First-principles data

Task: estimate the HSE06+D3(BJ) result for a sheet of Hf2NbTe6 [C2/m] (1 layer) (remark: doubtful: it includes the strain energy of another functional's geometry).
Answer: formation enthalpy -0.56 eV per atom

Task: estimate the HSE06 result for the RuPd5GeSi2(110) surface [#38] (6.9 Å slab).
Answer: near-Fermi-level density of states (DOS, window half-width ≈ 0.2 eV) 0.357 states/eV per atom

Q: What does r²SCAN give for the Ag6Al(001) surface [#12] (6.3 Å slab)?
A: The work function is 4.09 eV.

Task: estimate the r²SCAN result for the FePtNi2(100) surface [#139] (7.3 Å slab).
Answer: work function 4.74 eV

Q: What does HSE06 give for Sr2Pd4Ga3Al [#115]?
A: The near-Fermi-level density of states (DOS, window half-width ≈ 0.4 eV) is 0.433 states/eV per atom.

Q: What does mBEEF give for neutral aluminum on the cobalt site (14-fold site) in FeCoAl [#156] (simulation box of 36 atoms)?
A: The near-Fermi-level density of states (DOS, window half-width ≈ 0.4 eV) is 0.594 states/eV per atom, the spin polarization near EF is -26.25 %, the net spin magnetisation per cell is 35.61 Bohr magnetons and the highest spin magnetic moment among all atomic sites is 2.762 Bohr magnetons.

Task: estimate the SOGGA11 result for Ag7AuAlGeSb [#8].
Answer: volume 18.9 Å³ per atom

Q: What does HLE17 give for La2BiO5 [#1]?
A: The theoretical widest band gap in the vicinity of the Fermi level is 1.471 eV and the theoretical gap between the highest occupied and lowest unoccupied levels is 1.471 eV.

Task: estimate the HSE06 result for SrPd2P4 [#139].
Answer: theoretical E_gap 0.00 eV

Q: What does HSE06 give for La2InSi2 [#127]?
A: The near-Fermi-level density of states (DOS, window half-width ≈ 0.4 eV) is 0.365 states/eV per atom.

Task: estimate the N12 result for W2TiVO8 [#44].
Answer: near-Fermi-level density of states (DOS, window half-width ≈ 0.4 eV) 0.526 states/eV per atom

Task: estimate the PET-OMAD-S (machine-learned potential) result for BeAg2SnSe4 [#121].
Answer: elastic modulus C44 24.86 GPa, Hill-averaged Poisson ratio 0.361, polycrystalline longitudinal sound velocity 3.739 km/s, isotropic aggregate VS 1.741 km/s and elastic Debye temperature θD 203.0 K

Task: estimate the r²SCAN result for the indium orthoniobate(110) surface [#12] (11.1 Å slab).
Answer: electron affinity 3.39 eV

Q: What does HSE06 give for the (010) surface of Mg2Cd2HgS5 [Cm] (8.2 Å film)?
A: The electron affinity is 3.78 eV.

Task: estimate the HSE06 result for mercury-site cadmium in Li2HgSnTe4 [#121] (1 out of 4).
Answer: theoretical widest band gap in the vicinity of the Fermi level 1.311 eV and theoretical gap between the highest occupied and lowest unoccupied levels 1.311 eV

Q: What does sX-LDA give for the (11-20) surface of Ca3SeC3 [P-6m2] (4.0 Å film)?
A: The theoretical E_gap is 1.03 eV.

Q: What does PBEsol give for OsRh4 [#12]?
A: The theoretical E_gap is 0.00 eV.

Measurements on GeCu2O4 (I41/amd) find a = 5.594, c = 9.362 Å (50 K, neutron powder diffraction).
Q: What does r²SCAN give for spinel GeCu2O4 [#141] (remark: not the ground state)?
A: The length of lattice vector a is 5.563 Å and the lattice constant c is 9.749 Å.

Q: What does HSE06 give for Cd4ZnS4Te [R3m]?
A: The formation enthalpy is -0.72 eV per atom.

Task: estimate the r²SCAN result for NaLiTa2S4 [#164].
Answer: formation enthalpy -1.43 eV per atom

Q: What does r²SCAN+SOC give for the (11-20) surface of Pt2SnBi [P-6m2] (6.4 Å film)?
A: The surface energy per unit area is 0.85 J/m2.

Task: estimate the PBEsol result for Cs2AgBiI2Br4 [#139].
Answer: volume 37.5 Å³ per atom

Task: estimate the MACE-MPA-0 (machine-learned potential) result for Ni6InGaN [F-43m].
Answer: formation enthalpy -0.17 eV per atom

Q: What does HSEsol give for a (110) film of Mg2AuAg (about 9 Å thick)?
A: The theoretical E_gap is 0.00 eV.